DFT results

At the r2SCAN meta-GGA level, InSb₅Al₂N₈ (No. 119) shows a DOS near EF (about ±0.4 eV) of 0.400 states/eV per atom.
According to PET-OMat-S (machine-learned potential), Pt₃Ni₃GeSi₂ (No. 174) has a formation enthalpy of -0.55 eV/atom.
According to DFT-LDA, Cs₂Zn₂Sb₂SeS₅ (No. 8) has a formation enthalpy of -0.81 eV/atom.
At the DFT (PBEsol) level, TiFePb (No. 189) (2 GPa) shows a magnetic moment of 0.55 μB per atom.
According to DFT (PBEsol), zinc-blende HgTe has a lattice parameter along the a axis of 6.528 angstrom, a ρ of 7.835 g cm⁻³ and a mean nearest-neighbour (NN) spacing of 2.827 angstrom. In experiments on HgTe (F-43m), a = 6.461 Å (zinc-blende) and the density is 8120 kg/m³ (cubic).
At the DFT (PBEsol) level, Mn₂ZnS₃ (No. 15) (remark: not the ground state) shows a mean atomic volume of 15.6 Å^3/atom.
According to WC, ordered Ga₀.₇₅In₀.₂₅N (No. 8) has a harmonic mean of the directional hole effective masses of 0.328 m₀.
At the rev-vdW-DF2 level, WO3 (P4/nmm) shows a mean atomic volume of 13.9 Å^3/atom. Experimentally, it has a volume of 13.83 Å³/atom (diffraction).
According to rVV10, SnTeO₅ (No. 38) has a calculated E_gap of 0.00 eV.
According to DFT (PBEsol), TiVSn2S8 (C2/m) has a lattice parameter along the a axis of 12.16 angstrom, a b-axis lattice constant of 7.428 angstrom, a unit-cell parameter c of 6.641 angstrom, a ρ of 3.912 g cm⁻³, a mean nearest-neighbour (NN) spacing of 2.416 angstrom and an angle between the a and c axes of the conventional cell of 123.0 degrees.
At the DFT (PBEsol) level, a sheet of CuTe (remark: doubtful) shows a DOS near EF (about ±0.2 eV) of 0.315 states/eV per atom.
At the r2SCAN meta-GGA level, HfTiGe2Si2 (C2) shows a DOS near EF (about ±0.2 eV) of 0.322 states/eV per atom.
According to DFT (PBE), InGa2AlSb4 (Pm) has a ρ of 5.036 g cm⁻³, a mean nearest-neighbour (NN) spacing of 2.715 angstrom, a lattice parameter along the a axis of 7.747 angstrom, a b-axis lattice constant of 4.473 angstrom, a unit-cell parameter c of 7.751 angstrom and an angle between the a and c axes of the conventional cell of 109.4 degrees.
At the rev-vdW-DF2 level, ordered MoSe₁.₅Te₀.₅ (No. 156) (under biaxial strain of +1.6% in the (0001) plane) shows an ε⊥ (normal to the (0001) plane) of -0.766 %.
According to DFT (PBE), KFe₂PBr (No. 107) (2 GPa) has a lattice parameter along the a axis of 3.614 angstrom, a unit-cell parameter c of 15.11 angstrom, a ρ of 4.405 g cm⁻³, a mean nearest-neighbour (NN) spacing of 2.553 angstrom and a mean bond length between the Fe site and its 2 nearest neighbours of 2.293 angstrom.
According to DFT (PBE), YGaAlN₃ (No. 8) has a bulk modulus B of 155 GPa.